Calculated properties

1. IrNbS4, sheet, in the TaNbS4 lattice: DFT-PBE mean nearest-neighbor separation 2.436 angstrom, thickness d from the bottommost to the topmost atom 3.033 angstrom, average of the 6 shortest interatomic distances from the Ir site 2.424 angstrom
2. trigonal As2CaGaLi (No. 156), (0001) plane strained biaxially by -1.2%: DFT-PBEsol lowest q = 0 optical phonon frequency ν_opt (minus sign if imaginary) 83.30 1/cm
3. Sb3ScSe2Te4, sheet, uniaxial strain of +1.2% in the sheet plane, transverse to the shortest primitive vector: DFT-HSE06 (remark: doubtful) CBM depth below vacuum 3.98 eV
4. tetragonal IrRu (No. 123), (001) plane strained biaxially by +2.25%: DFT-PBEsol calculated energy gap 0.00 eV
5. NbMo (Cmmm): DFT-PBE DOS within ~0.2 eV of E_F 0.639 states/eV per atom, Fermi-surface average of v_F 7.513 10⁵ m/s
6. monoclinic Al2AsInSb2 (No. 8), in the GaAl2AsSb2 lattice: MACE-MPA-0 (machine-learned potential) Voigt–Reuss–Hill shear modulus 22.57 GPa, modulus of elasticity (Hill average) 61.17 GPa, isotropic Poisson ratio (VRH) 0.355, longitudinal wave velocity of the polycrystalline aggregate 4.524 km/s, transverse wave speed c_T in a polycrystalline solid 2.145 km/s, Debye characteristic temperature from elastic data 238.1 K
7. orthorhombic MoS6Se2W3 (No. 44): PBE+D3(BJ) orientationally averaged effective hole mass (harmonic average) 0.724 m_e
8. triclinic GeS3SeSn (No. 1), (001) plane strained biaxially by -1.5%: DFT (LDA) total energy per atom referenced to zero strain 0.478 meV/atom, average of the two in-plane principal stresses (tension taken as positive) -0.225 GPa
9. tetragonal InLiO (No. 123), (110) plane strained biaxially by -0.8%: PET-MAD-S 1.6 (machine-learned potential) total energy per atom referenced to zero strain 1.651 meV/atom, average of the two in-plane principal stresses (tension taken as positive) -2.660 GPa
10. rutile-type O2Si: DFT-r2SCAN calculated direct band gap 6.490 eV [measured: optical gap 8.75 eV (single crystal, 290 K, optical absorption threshold)]
11. Fe3TlTe3 (P63/m), +0.8% uniaxial strain along [0001]: DFT-PBE total magnetic moment per atom 0.89 μB per atom
12. tetragonal Li2NbO6Ta (No. 83): DFT-r2SCAN orientationally averaged effective hole mass (harmonic average) 1.724 m_e
13. trigonal Al2As2GaP (No. 156), under 6 GPa pressure: revPBE calculated direct band gap 1.884 eV
14. hexagonal AlGaIn2S6 (No. 187): DFT-PBE bulk modulus B_0 74 GPa
15. CdMgGa4O8 (F-43m), +1% biaxial strain in the (001) plane: DFT-PBEsol calculated direct band gap 2.200 eV
16. cubic H3Mg3Sb (No. 221): DFT (LDA) average volume per atom 19.9 A^3/atom